DFT results

When Ga2Al4O9 (space group P3c1) is calculated with HSE06 hybrid DFT, the magnetization M is 0.00 μB/atom.
We ran r2SCAN meta-GGA on La6Nd4Ir23 (space group P-3m1) and found that its mass density is 15.70 g/cm3, its energy above the convex hull of competing phases is 4 meV atom⁻¹ and its electronic DOS g(EF) is 0.75 per eV per atom.
We ran r2SCAN meta-GGA on CuP15 (space group P-1) and found that its G is 15 GPa and its E is 36 GPa.
When cubic NiRh2O4 is calculated with r²SCAN+U, the average volume per atom is 11.0 Å3/atom.
When the Ag2CoO2 (01-18) surface (space group R-3m) (spin polarisation off) is calculated with r²SCAN+U+rVV10, the work function Φ is 4.84 eV.
We ran r²SCAN+rVV10 on cubic antiperovskite Ca3SbN and found that its average volume per atom is 22.5 Å3/atom. Experiment gives it a volume of 22.87 Å³/atom (diffraction).
We ran r2SCAN meta-GGA on the (10-11) surface of MgPt2Si (space group P63/mmc) and found that its work function Φ is 4.11 eV.
We ran r2SCAN meta-GGA on AlHfTe (space group P4/nmm) and found that its G is 49 GPa and its E is 124 GPa.
When the NaCoTiO4 (010) surface (space group P-1) (another termination, nonmagnetic calculation) is calculated with r2SCAN meta-GGA (remark: may be polar), the specific surface energy is 1.34 J/m2.
When Sc3Hf2TiC4 (space group P3m1) is calculated with r2SCAN meta-GGA, the average volume per atom is 14.9 Å3/atom.
When Cd15PbGe8Si8P32 (space group P-4) is calculated with r²SCANh, the calculated E_gap with SO coupling is 1.01 eV.
When the (010) surface of MgAl2SiN4 (space group Pc) is calculated with r2SCAN meta-GGA (remark: on (010), C nearest to Al, H to N), the r2SCAN activation energy for dissociation of adsorbed CH4 is 0.55 eV, the dissociative adsorption barrier of gas-phase CH4 (r2SCAN) is 0.32 eV and the r2SCAN saddle-point energy for CH4 dissociation is 0.32 eV.
When CaPtBi (space group F-43m) is calculated with r²SCAN+rVV10, the calculated bandgap is 0.00 eV.
When Al4BiSb3 (space group I-42m) is calculated with HSE06 hybrid DFT, the calculated smallest direct gap is 1.65 eV and the calculated E_gap with SO coupling is 1.19 eV.
When As2Se3 (space group Pna21) is calculated with r²SCAN+D4, the average volume per atom is 28.4 Å3/atom. Experiment gives As2Se3 (P21/c) a volume of 25.93 Å³/atom (diffraction).
When FeSn(BO3)2 (space group R-3) is calculated with r²SCAN+U, the G is 66 GPa and the E is 174 GPa.